Calculated properties

* hexagonal WC: r2SCAN ρλ along the c-axis 32.18 10⁻¹⁶ Ω m²
* fluorite-type CrH2: MACE-MPA-0 (machine-learned potential) (remark: not the ground state) mean atomic volume 5.8 A^3/atom
* cubic Ba2SbTaO6 in Fm-3m: LDA isotropic Poisson ratio (VRH) 0.319, v_L (polycrystal) 5.611 km s⁻¹, polycrystalline shear wave velocity 2.894 km s⁻¹, θ_D^el 392.6 K, hole eff. mass (directional harmonic avg.) 0.308 m0
* GeSi3 in Cm: PBE mean atomic volume 22.9 A^3/atom
* AgPt3Au2 in C2, +1.6% biaxial strain in the (001) plane: PBEsol mean atomic volume 16.1 A^3/atom
* FeB-type ZrSi: LDA heat of formation -1.03 eV per atom; vs lab value: formation enthalpy -37 kcal/mol (FeB type, 298 K)
* β-NaS in P63/mmc: PBE calculated bandgap energy 1.24 eV
* orthorhombic Ga2NCl in Pmn21: rev-vdW-DF2 crystallographic density D_x 4.408 g/cm³, average nearest-neighbor distance ⟨d_NN⟩ 2.177 Å, lattice parameter a 3.102 Å, b-axis lattice constant 10.40 Å, c-axis length 4.411 Å, mean radius of the first coordination shell around the gallium site 2.238 Å
* orthorhombic TaTiGe2Si2 in F222: PBE (remark: without LO-TO splitting) highest Γ-point phonon frequency 357 cm-1
* cubic C in Fd-3m, biaxially strained by +1% in the (001) plane: HSE06@PBE calculated E_g^dir 6.654 eV; vs lab value: unstrained C (diamond, Fd-3m): smallest direct gap 7.12 eV (single crystal, 133 K, reflectance)
* orthorhombic ordered W0.25Mo0.75S2 in Imm2, under uniaxial strain of -2% in the [001] direction: rev-vdW-DF2 calculated E_g^dir 1.466 eV
* orthorhombic CoB in Pnma, biaxially strained by +0.8% in the (001) plane: LDA mean atomic volume 7.4 A^3/atom; vs lab value: unstrained CoB (Pnma): volume 7.86 Å³/atom (diffraction)
* Sr2ZrTiO6 in I4/m, +3% biaxial strain in the (110) plane: PET-OMat-S (machine-learned potential) mean atomic volume 13.8 A^3/atom
* SnCuPF in P4/mmm: PBEsol calculated bandgap energy 0.00 eV
* rhombohedral Sc2InAlO6 in R3, at a pressure of 2 GPa: r2SCAN+D3(BJ)-ATM average electronic part of the relative permittivity 4.086, long-wavelength refractive index n_∞ averaged over polarisation directions 2.021, signed birefringence (n_ε − n_ω) -0.055
* rhombohedral TiCrS3 in R3c: PBE mean atomic volume 17.1 A^3/atom